DFT results

Q: What does PBEsol give for tetragonal Sn3ZnMn2Sr2 [I4mm] (same cell size and shape as Sr2Mn2ZnBi3)?
A: The net magnetic moment is 0.79 μB per atom.

Experiment gives unstrained Te (crystalline tellurium (helical chains), P3121) a highest zone-centre phonon of 144 cm⁻¹ (Raman spectroscopy).
Q: What does PBE+D3(BJ) give for trigonal Te [P3121] (-1.5% biaxial strain in the (10-10) plane, other dimensions held) (remark: without LO-TO splitting)?
A: The highest zone-center phonon frequency is 131 cm⁻¹.

Q: What does RPBE give for rock salt silver fluoride (remark: doubtful)?
A: The density of states within about 0.2 eV of the Fermi level is 0.107 states/eV per atom.

Task: estimate the PBE result for trigonal ZnHgS2 [P3m1].
Answer: volume 23.4 Å³ per atom

Task: estimate the revPBE result for La2YScO6 [P3m1].
Answer: computed band gap 3.31 eV

Task: estimate the PBEsol result for monoclinic Al6Cu3Pt [Pm] (+2% uniaxial deformation along [001]).
Answer: volume 15.1 Å³ per atom

Task: estimate the PET-MAD-S 1.6 (machine-learned potential) result for tetragonal Au2LaSi2 [I4/mmm] (-1.5% equibiaxial strain in (001)).
Answer: energy relative to the unstrained cell 4.844 meV/atom and mean in-plane stress, positive in tension -2.761 GPa

Q: What does revPBE give for trigonal SnSi3 [P3m1] (-0.8% equibiaxial strain in (0001))?
A: The computed band gap is 0.00 eV.

Q: What does PBE+D3(BJ) give for tetragonal SnMgO2 [P4mm]?
A: The volume is 17.1 Å³ per atom.

Measurements on AlN (F-43m) find a band gap of 5.4 eV (zincblende, 298 K).
Q: What does HSE06@PBE give for cubic aluminum nitride [F-43m]?
A: The computed band gap is 4.62 eV.

Q: What does SevenNet-l3i5 (machine-learned potential) give for trigonal NiPtCo [P3m1]?
A: The volume is 13.0 Å³ per atom.

Task: estimate the WC result for monoclinic NiRu2TiSi4 [Pm] (remark: doubtful: the average over energy may be far from the value at the Fermi level itself, and can even change the other way).
Answer: density of states within about 0.2 eV of the Fermi level 0.470 states/eV per atom